In the lab, O6Sb2Zn (P42/mnm) at ambient pressure shows a band gap of 3.35 eV (powder, UV-vis diffuse reflectance). M05 gives O6Sb2Zn (#12) (pressurized to 20 GPa) a calculated smallest direct gap of 4.185 eV.
GGA-PBEsol predicts that Zr6ZnBi2 intermetallic (#189) has a ΔH_f of -0.4 eV atom⁻¹.
SevenNet-l3i5 (machine-learned potential) predicts that silver copper tin telluride (AgCuSnTe3) (#11) (under uniaxial strain of -1.6% in the [100] direction) has an E_strained − E_unstrained of 1.010 meV atom⁻¹ and a longitudinal stress in uniaxial tension (+) or compression (−) of -0.694 GPa.
HSE predicts that Rb2Al2Se3S (P1) (at 1 GPa) has a longest Al–neighbour distance in the first coordination sphere of 2.390 Å and a volume change of -6.357 %.